compound	symmetry	case	theory	remark	result	experiment
tantalum niobium sulfide TaNb2S6	Cm	-	r²SCAN+D3(BJ)	-	electronic DOS in a window of about ±0.4 eV centered on the Fermi energy 0.670 states/eV per atom; highest Γ-point phonon frequency of the simulation cell 399.1 cm-1; enthalpy of mixing ΔH_mix from the R3m end members TaS2 and NbS2 -1.031 meV atom⁻¹	-
CaP	P-62m	-	r2SCAN	-	lattice parameter along the a axis 7.635 angstrom; c 5.727 angstrom; mass per unit volume 2.448 g cm⁻³; mean nearest-neighbour distance 2.597 angstrom	-
scandium zirconium nitride Sc2Zr3N4	P-3m1	-	r2SCAN	doubtful: the k-mesh, or the interpolation on it, may be too coarse	electronic DOS in a window of about ±0.2 eV centered on the Fermi energy 0.347 states/eV per atom	-
CdZn4S3Se2	R3m	-	HSE06	doubtful: it includes the strain energy of another functional's geometry	ΔEf -0.88 eV per atom	-
CsCl-type VRu	-	+3% equibiaxial strain in (110)	MS1	-	V/N 13.7 Å³/atom	unstrained VRu (Pm-3m): volume = 13.50 Å³/atom (diffraction)
AsNO	Cc	-	PET-MAD-S 1.6 (machine-learned potential)	-	V/N 15.1 Å³/atom	-
intermetallic CaCdGa3	I-4m2	-	AM05	-	ΔEf -0.34 eV per atom	-
In2Al3As3P2	Imm2	-	r2SCAN	without LO-TO splitting	highest-frequency Γ mode without LO–TO splitting 419 cm-1	-
magnesium gold gallium selenide Mg2AuGaSe4	I-42m	under 6 GPa	PBEsol	-	calculated electronic band gap 1.15 eV	-
Al5Sb3As2	Cm	-	r2SCAN	without LO-TO splitting	highest-frequency Γ mode without LO–TO splitting 347 cm-1	-
intermetallic V2Co	I4/mcm	-	HSE06	-	lowest ω_opt(Γ) (< 0 if imaginary) 143.3 cm-1	-
MgCd3Rh4Ge2	Cm	-	PBEsol	-	ΔEf -0.33 eV per atom	-